DFT results

## LaGa2AlSb4 (C2/m)
vdW-DF-C09 results
near-Fermi-level density of states (DOS, window half-width ≈ 0.2 eV): 0.534 states/eV per atom

## Pd2AgSb (Fm-3m)
r²SCAN results
near-Fermi-level density of states (DOS, window half-width ≈ 0.2 eV): 0.452 states/eV per atom
⟨v_F⟩: 6.961 10⁵ m/s
Drude plasma energy ħω_p averaged over directions: 6.315 eV
orientationally averaged ρλ figure of merit: 10.20 10⁻¹⁶ Ω m²

## PdTe2 (palladium ditelluride) (Pnnm)
r²SCAN results
near-Fermi-level density of states (DOS, window half-width ≈ 0.2 eV): 0.518 states/eV per atom
Drude plasma energy ħω_p averaged over directions: 4.120 eV
orientationally averaged ρλ figure of merit: 17.98 10⁻¹⁶ Ω m²
experimental value: PdTe2 (P-3m1): plasma energy 4.5 eV (in the basal plane, 10 K, infrared reflectivity)

## In4N3Sb (P3m1), fixed In4N3As cell
r²SCAN results
near-Fermi-level density of states (DOS, window half-width ≈ 0.2 eV): 0.201 states/eV per atom

## Co2FeNPd (P4/mmm)
SCAN results
near-Fermi-level density of states (DOS, window half-width ≈ 0.2 eV): 0.555 states/eV per atom
spin polarization near E_F: -74.88 %
max. atomic spin moment m_s: 3.027 μ_B

## Mo3V (Fm-3m), fixed NbMo3 cell
HSE results
near-Fermi-level density of states (DOS, window half-width ≈ 0.2 eV): 0.407 states/eV per atom
⟨v_F⟩: 7.677 10⁵ m/s

## HfCu3S4 (P-43m)
SOGGA results
remark: doubtful: the average over energy may be far from the value at the Fermi level itself, and can even change the other way
near-Fermi-level density of states (DOS, window half-width ≈ 0.2 eV): 0.928 states/eV per atom

## CrV (Pm-3m), fixed VMo cell
mBEEF results
near-Fermi-level density of states (DOS, window half-width ≈ 0.2 eV): 1.287 states/eV per atom
⟨v_F⟩: 3.706 10⁵ m/s
max. atomic spin moment m_s: 0.012 μ_B

## Ca2GaO6Pt (R-3), P = 12 GPa
rSCAN results
near-Fermi-level density of states (DOS, window half-width ≈ 0.2 eV): 0.492 states/eV per atom

## inverse Heusler FeGaMn2 (F-43m)
LDA results
remark: doubtful
near-Fermi-level density of states (DOS, window half-width ≈ 0.2 eV): 1.282 states/eV per atom
⟨v_F⟩: 1.269 10⁵ m/s
spin polarization near E_F: 74.31 %
max. atomic spin moment m_s: 1.993 μ_B

## CoNi2RhAl4 (Pmmm)
GGA-PBEsol results
near-Fermi-level density of states (DOS, window half-width ≈ 0.2 eV): 0.511 states/eV per atom
Voigt–Reuss–Hill shear modulus: 83.63 GPa
E_Hill: 218.3 GPa
Voigt-Reuss-Hill Poisson ratio ν_VRH: 0.305
longitudinal acoustic velocity (polycrystalline average): 6.675 km s⁻¹
aggregate shear-wave velocity V_S: 3.535 km s⁻¹

## AlHfIr2Y (I-4m2)
BEEF-vdW results
near-Fermi-level density of states (DOS, window half-width ≈ 0.2 eV): 0.682 states/eV per atom